Q: What does LDA+SOC give for IrPdO4 in Cmmm (+0.75% biaxial strain in the (001) plane)?
A: The DOS near E$_{F}$ (about ±0.2 eV) is 0.796 states/eV per atom and the maximum local spin moment is 0.000 μ_B.

Task: estimate the PET-MAD-S 1.6 (machine-learned potential) result for ZnLu$_{2}$BaSe$_{5}$ in I4/mcm.
Answer: elastic tensor component C$_{44}$ 30.57 GPa, polycrystalline Poisson's ratio ν (Hill average) 0.280, isotropic aggregate V$_{P}$ 3.870 km/s, shear sound speed (polycrystalline) 2.138 km/s and θ$_{D}$ from the mean sound velocity 244.7 K

Task: estimate the evGW0@PBEsol result for In$_{2}$Sc$_{3}$BiN$_{6}$ in P3m1.
Answer: calculated band gap E$_{g}$ 1.64 eV

Q: What does HISS give for Al$_{2}$InSc$_{2}$N$_{5}$ in C2/m?
A: The calculated band gap E$_{g}$ is 3.64 eV.

Experiment gives SnPd3 (Pm-3m) a volume of 15.61 Å³/atom (diffraction).
Q: What does PET-OMAD-S (machine-learned potential) give for SnPd$_{3}$ in Pmmn?
A: The cell volume per atom is 15.7 A^3/atom.

Task: estimate the r2SCAN result for ScRbC$_{2}$S$_{4}$O$_{2}$ in P$\bar{1}$ (remark: doubtful: the cell and its end members may not have kept one structure).
Answer: energy relative to the composition-weighted average of RbScC$_{2}$O$_{6}$ and RbScC$_{2}$S$_{6}$ in their R$\bar{3}$ forms 8.473 meV per atom

Q: What does PBEsol give for SrHN in I4mm?
A: The total (electronic + ionic) dielectric constant is 14.5.

Task: estimate the PBEsol result for NaScSSe in R3m (remark: doubtful: the cell is unstable against strain in DFT).
Answer: elastic tensor component C$_{11}$ 87.49 GPa, elastic tensor component C$_{12}$ 29.76 GPa, elastic tensor component C$_{13}$ 24.21 GPa, elastic tensor component C$_{33}$ 104.1 GPa and elastic tensor component C$_{44}$ -8.61 GPa

Q: What does HISS give for Sn$_{5}$SiAs$_{6}$ in Cm?
A: The calculated band gap E$_{g}$ is 0.95 eV.

Q: What does r2SCAN give for Zn$_{2}$CdMgS$_{4}$ in P$\bar{4}$2m (+2% biaxial strain in the (001) plane, other dimensions held) (remark: without LO-TO splitting)?
A: The highest-frequency Γ mode without LO–TO splitting is 331 cm-1.

Q: What does evGW0@r²SCAN give for GaCdInF$_{6}$ in P312?
A: The calculated E$_{g}$ (direct) is 6.091 eV.

Q: What does SCAN+rVV10 give for NaInGeO4 in I-4 (remark: doubtful)?
A: The directionally averaged hole effective mass (harmonic mean) is 4.908 m_e.

Q: What does PBEsol give for Al$_{7}$P$_{4}$Sb$_{2}$As in P1?
A: The calculated Vickers hardness (empirical relation) is 5.892 GPa, the isotropic aggregate V$_{P}$ is 6.198 km/s, the shear sound speed (polycrystalline) is 3.459 km/s and the θ$_{D}$ from the mean sound velocity is 403.4 K.

Task: estimate the BEEF-vdW result for InBa$_{2}$O$_{3}$Cl in P4/nmm.
Answer: cell volume per atom 20.2 A^3/atom

Task: estimate the PBEsol+DMFT result for AgCo$_{2}$Hf in P4/mmm (on the lattice of HfCo2Cu).
Answer: largest long-lived d-shell local moment in the paramagnetic state 0.316 μ_B, highest instantaneous on-site magnetic moment of the d electrons 1.396 μ_B and effective mass enhancement 1.599

Task: estimate the HSE06 result for Tl$_{2}$RbGd$_{3}$S$_{6}$ in C2/m.
Answer: magnetic moment per atom 1.75 Bohr magnetons per atom